{"compound": "CsPbSnI5 (cesium lead tin iodide)", "space_group": "Fmmm, orthorhombic", "system": "ε_[010] = +0.5%, uniaxial", "method": "GGA-PBE", "calculated band gap E_g [eV]": 1.74}
{"compound": "ordered MoS1.5Se0.5", "space_group": "P3m1, trigonal", "method": "HSE", "calculated band gap E_g [eV]": 1.26, "experimental value": "MoS1.5Se0.5 (alloy, P63/mmc): optical gap 1.79 eV (1 layer, photoluminescence)"}
{"compound": "CsAlSiO4", "space_group": "C2, monoclinic", "method": "HSE", "calculated band gap E_g [eV]": 6.38}
{"compound": "ordered Sn0.2Si0.3Ge0.5", "space_group": "Cm, monoclinic", "system": "-1.2% equibiaxial strain in (100)", "method": "GGA-PBEsol", "calculated band gap E_g [eV]": 0.00}
{"compound": "Li2WO4 (lithium tungsten oxide)", "space_group": "Fd-3m, cubic", "system": "-1.2% equibiaxial strain in (001)", "method": "GLLB-SC", "calculated band gap E_g [eV]": 7.10, "experimental value": "unstrained Li2WO4 (R-3): optical gap 3.5 eV (indirect allowed Tauc fit, UV-Vis Kubelka-Munk Tauc plot)"}
{"compound": "ordered Mg0.75Zn0.25O", "space_group": "Pm-3m, cubic", "system": "[110] axis strained by +1%, remaining dimensions unchanged", "method": "HSE06@PBE", "calculated band gap E_g [eV]": 3.92}
{"compound": "Ti3NiSi4 (titanium nickel silicide)", "space_group": "Pm, monoclinic", "system": "ε_[010] = +1%, uniaxial", "method": "LDA", "calculated band gap E_g [eV]": 0.00}
{"compound": "PtAu4 intermetallic", "space_group": "Immm, orthorhombic", "method": "r²SCAN", "calculated band gap E_g [eV]": 0.00}
{"compound": "HfZrSnGeO8", "space_group": "Pm", "system": "-0.5% uniaxial strain along [001]", "method": "GW (G0W0@PBEsol)", "calculated band gap E_g [eV]": 3.82}
{"compound": "MoO2 (molybdenum oxide)", "system": "freestanding sheet, biaxial in-plane strain ε = +2%", "method": "RPBE", "calculated band gap E_g [eV]": 0.50}
{"compound": "altaite (PbTe)", "method": "HSE", "calculated band gap E_g [eV]": 1.05, "experimental value": "band gap 0.31 eV (cubic, 298 K)"}
{"compound": "In2Ga3As3Bi2", "space_group": "R3m, rhombohedral", "system": "constrained to the In2Ga3As3Sb2 lattice", "method": "MS2", "calculated band gap E_g [eV]": 0.00}
{"compound": "α-Li2O", "system": "(111) biaxial strain, ε_∥ = +1.6%, ε_⊥ = 0", "method": "HSE06@PBE", "calculated band gap E_g [eV]": 6.58, "experimental value": "unstrained Li2O (Fm-3m): band gap 8.0 eV"}
{"compound": "famatinite-type Ga0.75Al0.25As", "system": "+1.5% equibiaxial strain in (100)", "method": "HSE06@PBE", "calculated band gap E_g [eV]": 1.34, "experimental value": "Ga0.75Al0.25As (alloy, F-43m): band gap 1.81 eV (film, 300 K, direct, reflectivity)"}
{"compound": "ordered GeSe0.5Te0.5", "space_group": "Cm, monoclinic", "system": "(010) biaxial strain, ε_∥ = +2%, ε_⊥ = 0", "method": "GGA-PBEsol", "calculated band gap E_g [eV]": 0.37}
{"compound": "Mg2CdZnTe4", "space_group": "Pm", "method": "LDA", "calculated band gap E_g [eV]": 1.12}
{"compound": "B2AsSb", "space_group": "P-4m2, tetragonal", "system": "-1% equibiaxial strain in (001)", "method": "GW (G0W0@PBE)", "calculated band gap E_g [eV]": 1.17}
{"compound": "Pt3Pd3GeSi2", "space_group": "P-62m, hexagonal", "method": "GGA-PBE", "calculated band gap E_g [eV]": 0.00}
{"compound": "ordered Si1.5Ge0.5C", "space_group": "Cc, monoclinic", "system": "+2.4% equibiaxial strain in (001)", "method": "HSE", "calculated band gap E_g [eV]": 0.92}
{"compound": "ScYGaN3 (scandium yttrium gallium nitride)", "space_group": "Cm, monoclinic", "method": "GGA-PBEsol", "calculated band gap E_g [eV]": 1.74}
{"compound": "wurtzite MgTe", "method": "PBE0@PBE", "calculated band gap E_g [eV]": 3.82, "experimental value": "band gap 3.49 eV (β, wurtzite, direct)"}
{"compound": "CaMn2S3", "space_group": "P-3m1", "method": "PBE+D2", "calculated band gap E_g [eV]": 0.00}
{"compound": "InGa2N3 (indium gallium nitride)", "space_group": "P3m1, trigonal", "method": "HSE06@PBE", "calculated band gap E_g [eV]": 1.69}
{"compound": "ordered TiTa0.5Nb0.5Co4", "space_group": "R3m, rhombohedral", "system": "ε_[11-20] = +4.5%, uniaxial", "method": "GGA-PBEsol", "calculated band gap E_g [eV]": 0.00}
{"compound": "ordered Al0.75Ga0.25Sb0.5As0.5", "space_group": "Cmm2, orthorhombic", "system": "+2.4% equibiaxial strain in (001)", "method": "HSE06@PBE", "calculated band gap E_g [eV]": 0.92}
{"compound": "ZnSnO2 (zinc tin oxide)", "system": "freestanding sheet", "method": "PBE+D3", "calculated band gap E_g [eV]": 1.98}
{"compound": "TiHf2O6 (titanium hafnium oxide)", "space_group": "C222, orthorhombic", "system": "+2.4% shear, axes [100] and [010]", "method": "rev-vdW-DF2+U", "calculated band gap E_g [eV]": 4.44}
{"compound": "hexagonal Ge2Sb2Te5", "space_group": "P-3m1", "system": "-2% biaxial strain in the (0001) plane", "method": "HSE", "calculated band gap E_g [eV]": 0.32, "experimental value": "unstrained Ge2Sb2Te5 (hexagonal, P-3m1): optical gap 0.5 eV"}
{"compound": "CdHgZnTe3 (cadmium mercury zinc telluride)", "space_group": "Imm2, orthorhombic", "system": "(001) biaxial strain, ε_∥ = +3%, ε_⊥ = 0", "method": "r²SCAN", "calculated band gap E_g [eV]": 0.48}
{"compound": "ordered In0.5Al0.25Ga0.25P0.75As0.25", "space_group": "Pmm2, orthorhombic", "system": "under 1 GPa pressure", "method": "PBE+D3", "calculated band gap E_g [eV]": 0.90}
{"compound": "Nb3W3C5 (niobium tungsten carbide)", "space_group": "Cm, monoclinic", "system": "+0.8% equibiaxial strain in (001)", "method": "GGA-PBE", "calculated band gap E_g [eV]": 0.00}
{"compound": "AgSb2AlS5", "space_group": "P3m1, trigonal", "method": "TPSS", "calculated band gap E_g [eV]": 0.00}